| compound | symmetry | system | functional | result | experiment |
|---|---|---|---|---|---|
| MoW₃Se₈ | P6̄m2 | -1% (0001) biaxial strain | PBE+D3(BJ) | unit cell dimension a 3.247 Å; unit cell dimension c 25.65 Å; ρ_calc 9.068 g/cc; avg. NN distance rNN 2.528 Å; smallest first-neighbour distance of molybdenum 2.522 Å; maximum first-shell bond length around molybdenum 2.522 Å | - |
| face-centered cubic K | - | - | DFT-PBE | unit cell dimension a 6.656 Å; ρ_calc 0.881 g/cc; avg. NN distance rNN 4.706 Å | K (cubic, Im-3m): density 862 kg/m³ (298 K) |
| CoRh | P3̄m1 | - | DFT-PBE | unit cell dimension a 2.653 Å; unit cell dimension c 8.388 Å; ρ_calc 10.51 g/cc; avg. NN distance rNN 2.522 Å; smallest first-neighbour distance of rhodium 2.587 Å; maximum first-shell bond length around rhodium 2.761 Å | - |
| IrRuLi₄O₆ | C2 | +0.8% (010) biaxial strain | DFT-PBE | unit cell dimension a 5.155 Å; lattice parameter b 8.799 Å; unit cell dimension c 5.222 Å; ρ_calc 6.194 g/cc; avg. NN distance rNN 2.053 Å; smallest first-neighbour distance of oxygen 2.016 Å | - |
| MoY₂N₂O₂ | P6̄m2 | at 2.5 GPa | DFT-PBE | unit cell dimension a 3.371 Å; unit cell dimension c 9.667 Å; ρ_calc 5.826 g/cc; avg. NN distance rNN 2.166 Å | - |
| Co₃Ir₃MoTa | Amm2 | - | DFT-PBEsol | unit cell dimension a 4.261 Å; lattice parameter b 5.369 Å; unit cell dimension c 9.153 Å; ρ_calc 16.34 g/cc; avg. NN distance rNN 2.559 Å; smallest first-neighbour distance of cobalt 2.506 Å | - |
| Ag3CuNi2Sn2 | Pm | -1% uniaxial strain along [001] | DFT-r2SCAN | unit cell dimension a 5.188 Å; lattice parameter b 4.447 Å; unit cell dimension c 5.517 Å; ρ_calc 9.684 g/cc; avg. NN distance rNN 2.664 Å; smallest first-neighbour distance of copper 2.678 Å | - |
| GaAl₂InO₆ | R3 | - | DFT (LDA) | unit cell dimension a 4.981 Å; unit cell dimension c 13.22 Å; ρ_calc 5.864 g/cc; avg. NN distance rNN 1.896 Å | - |
| TiHfO₄ | I4̄m2 | at 12 GPa | DFT-PBEsol | unit cell dimension a 3.838 Å; unit cell dimension c 9.649 Å; ρ_calc 6.783 g/cc; avg. NN distance rNN 1.943 Å; smallest first-neighbour distance of titanium 1.931 Å; maximum first-shell bond length around titanium 1.944 Å | TiHfO4 (Pbcn) at ambient pressure: density 7.21 g/cm³ |
| Pd₂IrV₃ | Pmma | - | DFT-PBE | unit cell dimension a 13.20 Å; lattice parameter b 2.725 Å; unit cell dimension c 4.715 Å | - |
| CaAl2 | P6/mmm | started as P6/mmm | DFT-r2SCAN | unit cell dimension a 4.586 Å; unit cell dimension c 3.768 Å; ρ_calc 2.275 g/cc; avg. NN distance rNN 2.849 Å; min. NN distance for Al 2.648 Å | CaAl2 (Fd-3m): density 2.405 g/cm³ (X-ray density) |
| AlGaInN₃ | I4mm | - | DFT-PBE | unit cell dimension a 2.963 Å; unit cell dimension c 15.34 Å; ρ_calc 6.250 g/cc; avg. NN distance rNN 2.016 Å | - |
| Cd2MnZnTe4 | Cm | - | DFT-PBEsol | unit cell dimension a 14.79 Å; lattice parameter b 4.471 Å; unit cell dimension c 7.750 Å; ρ_calc 5.631 g/cc; avg. NN distance rNN 2.690 Å; angle between the a and c axes of the conventional cell 99.96 degrees | - |
| Pt7Si4 | Imm2 | +0.5% biaxial strain in the (100) plane | DFT-PBEsol | unit cell dimension a 3.697 Å; lattice parameter b 12.05 Å; unit cell dimension c 7.161 Å; ρ_calc 15.38 g/cc; avg. NN distance rNN 2.421 Å; smallest first-neighbour distance of platinum 2.356 Å | - |
| Co₄TbP₂ | P4₂/mnm | - | DFT-PBE | unit cell dimension a 7.075 Å; unit cell dimension c 3.545 Å | - |
| NiPtGeSi | Pmn2₁ | - | DFT-PBEsol | unit cell dimension a 3.526 Å; lattice parameter b 5.445 Å; unit cell dimension c 5.870 Å; ρ_calc 10.45 g/cc; avg. NN distance rNN 2.365 Å | - |
| HgZn2Sn | F-43m | - | DFT-PBEsol | unit cell dimension a 6.863 Å; ρ_calc 9.246 g/cc; avg. NN distance rNN 2.972 Å | - |
| Nb₆CP₅ | P2/m | at 3 GPa | DFT-PBEsol | unit cell dimension a 6.077 Å; lattice parameter b 3.391 Å; unit cell dimension c 8.682 Å; ρ_calc 6.724 g/cc; avg. NN distance rNN 2.359 Å; smallest first-neighbour distance of carbon 2.145 Å | - |
| AlInN₂ | P3m1 | - | DFT-PBE | unit cell dimension a 3.336 Å; unit cell dimension c 5.494 Å; ρ_calc 5.324 g/cc; avg. NN distance rNN 1.969 Å; smallest first-neighbour distance of aluminum 1.881 Å; maximum first-shell bond length around aluminum 2.003 Å | - |
| TiPtSe2Te2 | P3m1 | +0.75% biaxial strain in the (0001) plane | PBE+D3(BJ) | unit cell dimension a 3.809 Å; unit cell dimension c 22.05 Å; ρ_calc 7.864 g/cc; avg. NN distance rNN 2.619 Å; smallest first-neighbour distance of titanium 2.572 Å; maximum first-shell bond length around titanium 2.808 Å | - |
| Pb₃Si₃C₄Ge₂ | P3m1 | -1% axial strain in the [11̄00] direction | rev-vdW-DF2 | unit cell dimension a 3.388 Å; unit cell dimension c 21.21 Å; ρ_calc 7.031 g/cc; avg. NN distance rNN 2.149 Å; smallest first-neighbour distance of silicon 1.876 Å; maximum first-shell bond length around silicon 2.458 Å | - |
| Al₅GaP₃As₃ | P3m1 | - | DFT-r2SCAN | unit cell dimension a 3.939 Å; unit cell dimension c 19.30 Å; ρ_calc 3.343 g/cc; avg. NN distance rNN 2.395 Å | - |
| PtTe | R-3m | -2% biaxial strain in the (0001) plane | PBE+D3(BJ) | unit cell dimension a 3.886 Å; unit cell dimension c 20.20 Å; ρ_calc 12.17 g/cc; avg. NN distance rNN 2.590 Å; smallest first-neighbour distance of tellurium 2.590 Å; maximum first-shell bond length around tellurium 2.590 Å | unstrained PtTe (R-3m): a = 3.953, c = 19.794 Å (single crystal, 200 K, single-crystal X-ray diffraction) |
| Nb₃TaN₄ | P6̄m2 | -1.5% axial strain in the [0001] direction | DFT-PBEsol | unit cell dimension a 5.881 Å; unit cell dimension c 2.817 Å; ρ_calc 10.15 g/cc; avg. NN distance rNN 2.198 Å; smallest first-neighbour distance of niobium 2.203 Å; maximum first-shell bond length around niobium 2.214 Å | - |